DFT results

Al₂TeSe (P6₃mc, #186) was studied in rev-vdW-DF2, where its K_0 equals 27 GPa. ScNbO₄ (P4̄m2, #115) (constrained to the AlNbO₄ lattice) was studied in GW (G0W0@PBE), where its calculated E_g^dir equals 3.401 eV. Experimentally, unstrained ScNbO4 (monoclinic wolframite-type, P2/c) has a band gap of 4.8 eV (powder, UV-vis diffuse reflectance). Within PBEsol, Ca₃ZnO₄ (Pm3̄m, #221) is found to have a ΔH_f of -2.6 eV per atom. Within PET-OMAD-S (machine-learned potential), In3Ga4As3Sb4 (R3m) is found to have a volume of 28 Å^3/atom. HgClI (P4̄m2, #115) was studied in PBE+D3(BJ), where its calculated E_g equals 0.7 eV. SnHf₂SiO₈ (Cmm2, #35) was studied in SevenNet-0+D3(BJ) (machine-learned potential), where its volume equals 11 Å^3/atom. YSc₃AlInN₆ (Pmm2, #25) ([100] axis strained uniaxially by -0.8%) was studied in MACE-MPA-0 (machine-learned potential), where its volume equals 12 Å^3/atom. Within HSE06@PBE, Mg₄SnSiO₈ (F4̄3m, #216) is found to have a calculated E_g of 4.8 eV.